Simulation summary

With HSE, we obtain for Zn3MnO4 [Pmmm] a largest on-site spin moment of 4.398 μ_B.
In experiments on unstrained Ba2LaO6Ru (P-1), the ordered moment is 1.96 μB (powder, for Ru, neutron diffraction). With DFT-LDA, we obtain for Ba2LaO6Ru [R-3] ([0001] axis strained uniaxially by +3%) a largest on-site spin moment of 1.865 μ_B.
With HSE, we obtain for Ag2FeCuP2O8 [P-4] (remark: doubtful: it relaxed to a cell whose proportions differ from the given one's by over 8%) a largest on-site spin moment of 3.540 μ_B.
Experimentally, La2LiO6Ru (P21/c) has an ordered moment of 2.2 μB (for Ru, give or take 0.2, by neutron diffraction). With TM, we obtain for La2LiO6Ru [P21/c] a largest on-site spin moment of 1.922 μ_B and a median optical excitation energy of 6.067 eV.